Computed values

Within HSE, the (11-20) surface of MgHg2STe2 (space group P3m1) (8.9 Å film) is found to have a calculated minimum vertical band gap of 1.849 eV.
A nanosheet of MgCd2Cl6 (space group P-31m, trigonal) (N = 2 layers) was studied in HSE06@PBE, where its calculated minimum vertical band gap equals 5.387 eV.
trigonal Te (space group P3221) was studied in GGA-PBE, where its calculated minimum vertical band gap equals 0.173 eV. Measurements on Te (P3221) find a band gap of 0.33 eV.
Within GGA-PBE, the (001) surface of TiO2(B) (d_slab = 12.7 Å) is found to have a calculated minimum vertical band gap of 2.816 eV. Experimentally, bulk TiO2 (anatase, I41/amd) has a smallest direct gap of 3.5 eV.
The (001) surface of LiBeAs (space group P4/nmm, tetragonal) (d_slab = 12.1 Å) was studied in PBE0@PBE, where its calculated minimum vertical band gap equals 2.507 eV.
HfPtS4 (space group P2/m, monoclinic) was studied in optB86b-vdW, where its calculated minimum vertical band gap equals 0.892 eV.
Within GGA-PBEsol, the (0001) surface of α-quartz GeO2 (d_slab = 9.4 Å) is found to have a calculated minimum vertical band gap of 3.089 eV. Measurements on bulk GeO2 (hexagonal, quartz type, P3121) find a band gap of 6.6 eV.
ordered Ge0.5Si0.5O2 (space group I41md, tetragonal) was studied in PBE+D3, where its calculated minimum vertical band gap equals 2.922 eV.
Within r²SCAN, a (110) slab of SnPtTe4 (≈11-Å-thick layer, film plane {100} in the underlying cubic frame, outermost Pt exchanged for Hf) is found to have a calculated minimum vertical band gap of 0.411 eV.
Within HSE06@PBE, the (10-10) surface of NaLaTe2 (space group R-3m, rhombohedral) (d_slab = 6.6 Å) is found to have a calculated minimum vertical band gap of 2.409 eV.
ordered W0.75Mo0.25S2 (space group Cm, monoclinic) was studied in HSE, where its calculated minimum vertical band gap equals 1.727 eV. Experiment gives W0.75Mo0.25S2 (alloy, P63/mmc) an optical gap of 1.9 eV (1 layer, reflectance contrast at room temperature).
Within PBE+D3, Sb2Se3 (space group Pnma, orthorhombic) is found to have a calculated minimum vertical band gap of 0.810 eV. As measured, it has a smallest direct gap of 1.17 eV (orthorhombic, 298 K).
A nanosheet of 3R-MoS2 (N = 5 layers) was studied in rev-vdW-DF2, where its calculated minimum vertical band gap equals 1.452 eV.
The (001) surface of pyrite-type MgF2 (d_slab = 7.4 Å) was studied in GGA-PBEsol, where its calculated minimum vertical band gap equals 5.520 eV. Experiment gives bulk MgF2 (P42/mnm) a band gap of 12.4 eV (reflectance).
Within HSE06@PBE, the (001) surface of ZnSiO3 (space group C2/m, monoclinic) (d_slab = 11.0 Å) is found to have a calculated minimum vertical band gap of 4.796 eV.
ordered Ga0.5Al1.5O3 (space group R-3, rhombohedral) was studied in HSE, where its calculated minimum vertical band gap equals 6.882 eV. In the lab, Ga0.5Al1.5O3 (alloy, R-3c) shows a band gap of 7.88 eV (film, XPS energy-loss onset).